First-principles data

Experiment gives GaTlTe2 (I4/mcm) a volume of 30.48 Å³/atom (diffraction). Calculations on GaTlTe$_2$ in I4/mcm, no. 140 with MS2 yield a volume of 29.8 Å^3/atom.

With r²SCAN, we obtain for Ge$_\text{Al}$ (site 1 of 3) in akdalaite (HAl$_5$O$_8$) (1 in every 10 substituted) a length of lattice vector a of 5.630 angstrom, a lattice parameter c of 8.879 angstrom, an average distance from the dopant site to its 6 nearest neighbors of 2.053 angstrom and a relative change in volume per atom of 3.477 %.

With r2SCANh, we obtain for a sheet of InCr3O4Cl4 in Pmm2 (1 layer) a calculated energy gap of 2.98 eV.

With GGA-PBEsol, we obtain for the (11-20) surface of SrMn2As2 in P-3m1 (7.9 Å film) (remark: not the ground state) a N(E) within ~0.2 eV of E$_F$ of 0.655 states/eV per atom, a near-E$_F$ spin polarization of -5.17 % and a largest local magnetic moment (spin contribution) of 2.874 μB.

Calculations on the (11-20) surface of NiCo2Si6 in P-3m1 (7.5 Å film) with SevenNet-l3i5 (machine-learned potential) yield a surface energy σ of 1.49 J/m^2.

As measured, bulk CuLaOSe (P4/nmm) has a band gap of 2.8 eV (powder, diffuse reflectance absorption edge). With revTPSS, we obtain for the (100) surface plane of CuLaOSe in P4/nmm, no. 129 (8.0 Å thick film) a calculated energy gap of 1.48 eV.

With PBE+D3(BJ), we obtain for Sn4S5Te2Se in Pm a volume of 25.2 Å^3/atom.

As measured, K2TeO3 (P-3) has a = 6.279, c = 7.069 Å (diffraction). Calculations on K$_2$TeO$_3$ in P-3, no. 147 with r²SCAN yield a length of lattice vector a of 6.292 angstrom, a lattice parameter c of 7.032 angstrom, a crystallographic density D$_x$ of 3.496 g/cc, a ⟨d$_{NN}$⟩ of 2.162 angstrom and an average distance from K to its 6 nearest neighbors of 2.824 angstrom.

Calculations on neutral Vac$_\text{Pb}$ (next to 4 Ge) in PbSiGe$_2$ in P3m1, no. 156 (32-atom supercell, elemental reference states) with PET-OMat-S (machine-learned potential) yield a ΔE$_f$ of 0.75 eV.

Calculations on the (0001) surface of In2S3 in R-3c (6.0 Å film) with GGA-PBE yield a ⟨d$_{NN}$⟩ of 2.472 angstrom, a height difference between the highest and lowest nuclei in the film of 3.262 angstrom and a minimum interatomic distance of 2.425 angstrom.

Calculations on InScN$_2$ in C2/m, no. 12 with GGA-PBEsol yield a volume of 11.9 Å^3/atom.

As measured, MoO5P (P4/n) has a = 6.177, c = 4.293 Å. Calculations on MoO5P in P4/n with r²SCAN yield a length of lattice vector a of 6.207 angstrom and a lattice parameter c of 4.235 angstrom.